Simulation summary

When Ca3S4SeSr3Te (space group P1) (superlattice period 1 + 1) is calculated with PET-OMat-S (machine-learned potential), the ΔH$_f$ is -2.02 eV atom⁻¹. We ran SevenNet-l3i5 (machine-learned potential) on La$_2$Lu$_2$Ge$_2$O (space group I4/mmm) and found that its ΔH$_f$ is -1.50 eV atom⁻¹. When ZrTa$_2$N (space group P4/nmm) is calculated with r²SCAN, the ΔH$_f$ is -0.97 eV atom⁻¹. We ran r²SCAN on IrGe (space group P6$_3$/mmc) and found that its ΔH$_f$ is -0.30 eV atom⁻¹. As measured, IrGe (Pnma) has a formation enthalpy of -66.2 kJ/mol (by direct synthesis calorimetry). We ran MS-PBEl on L12 MnNi3 (space group Pm-3m) (remark: doubtful: it includes the strain energy of another functional's geometry) and found that its ΔH$_f$ is -0.19 eV atom⁻¹. We ran r²SCAN on TiNbCo$_2$Cu$_2$ (space group P$\bar{3}$m1) and found that its ΔH$_f$ is 0.08 eV atom⁻¹. When LaRuGe (space group P4/nmm) is calculated with r2SCAN+rVV10, the ΔH$_f$ is -0.74 eV atom⁻¹. When LaAuO$_2$ (space group P6$_3$/mmc) is calculated with r²SCAN, the ΔH$_f$ is -2.42 eV atom⁻¹.